Simulation summary

Crystal	Symmetry	Case	Theory	Remark	Result	measured
UPt<sub>2</sub>GaSi	I4mm, no. 107	-	r²SCAN	-	density 13.58 g/cm³; energy above competing phases 115 meV/atom; cohesive energy 5.65 eV/atom; states at Fermi level 0.76 per eV per atom	-
CrSe	P4/nmm, no. 129	-	GGA-PBEsol	the magnetic order is undecided	magnetic moment 0.18 μB/atom	-
CsMnSb	P4/nmm, no. 129	-	r²SCAN+rVV10	-	computed least direct gap 0.97 eV	-
RbGd<sub>3</sub>O<sub>4</sub>F<sub>2</sub>	P2<sub>1</sub>/m, no. 11	-	HSE	-	magnetic moment 0.00 μB/atom	-
BaCo<sub>12</sub>B<sub>6</sub>	R-3m, no. 166	compare: mixture	LDA against the same mixture	-	energy in LDA above the mixture of its competing phases -159 meV per atom	-
Hf<sub>2</sub>Ti<sub>2</sub>Nb<sub>2</sub>Mo<sub>3</sub>	I4/mmm, no. 139	-	GGA-PBE	-	volume 17.9 Å³/atom	-
KBiClF<sub>6</sub>	Cm, no. 8	-	DD-RSH-CAM with spin-orbit coupling	-	computed band gap 6.24 eV	-
Heusler Ni<sub>2</sub>TaAl	-	-	GGA-PBE	-	shear modulus 57 GPa; Young's modulus 156 GPa	-
Yb<sub>2</sub>SnS<sub>4</sub>	Cmmm, no. 65	-	r²SCAN	-	formation energy -1.63 eV/atom	-
Ca<sub>2</sub>In<sub>2</sub>S<sub>5</sub>	P-3m1, no. 164	-	r²SCAN+rVV10	-	formation energy -1.49 eV/atom	-
Hg3Te2Cl2	I213	-	r²SCAN+rVV10	-	volume 28.8 Å³/atom	volume 29.01 Å³/atom (diffraction)
AgGaB<sub>4</sub>S<sub>8</sub>	C2, no. 5	-	r²SCAN	-	density 3.49 g/cm³; cohesive energy 4.28 eV/atom	-
SnF<sub>2</sub>	P4<sub>1</sub>, no. 76	-	HSE06+D3	-	magnetic moment 0.00 μB/atom	-
Rb<sub>4</sub>MnF<sub>6</sub>	I4/mmm, no. 139	-	r²SCAN+U	-	largest atomic moment 4.21 μB; magnetisation 0.00 T; lead of parallel spins over the best other order -25 meV per magnetic atom	-
YUAs<sub>2</sub>	Fd-3m, no. 227	-	r²SCAN	-	volume 25.2 Å³/atom	-
Li<sub>2</sub>SrAuSb	I4mm, no. 107	-	r²SCAN	-	formation energy -0.75 eV/atom	-
Rb<sub>3</sub>LaV<sub>2</sub>O<sub>8</sub>	P-3m1, no. 164	-	HSE	-	computed least direct gap 5.12 eV	-
RbLuF<sub>4</sub>	Cmcm, no. 63	-	HSE	-	formation energy -3.79 eV/atom	-
CaGa<sub>6</sub>N<sub>6</sub>	P-3m1, no. 164	-	r²SCANh	-	magnetic moment 0.00 μB/atom	-
Ba<sub>2</sub>SrZr<sub>2</sub>O<sub>7</sub>	Cc, no. 9	-	r²SCAN	-	density 5.80 g/cm³; energy above competing phases 21 meV/atom; cohesive energy 6.57 eV/atom	-
Co3O4	Imma	-	r²SCAN	-	formation energy -1.28 eV/atom	Co3O4 (Fd-3m): formation enthalpy -892 kJ/mol, or -1.32 eV/atom (298 K, thermochemical tables)
U<sub>4</sub>BN<sub>3</sub>	Pm-3m, no. 221	-	r²SCAN	the magnetic order is undecided	largest atomic moment 1.62 μB; magnetisation 0.00 T; size of the spin polarisation at Fermi level 0.0 %; lead of parallel spins over the best other order -1 meV per magnetic atom	-
Sr<sub>3</sub>NiScO<sub>6</sub>	R-3c, no. 167	-	r²SCAN	-	density 5.29 g/cm³; energy above competing phases -17 meV/atom; cohesive energy 5.65 eV/atom; states at Fermi level 0.45 per eV per atom	-
LiBO<sub>2</sub>	P4<sub>1</sub>2<sub>1</sub>2, no. 92	-	r²SCAN	-	bulk modulus 166 GPa	-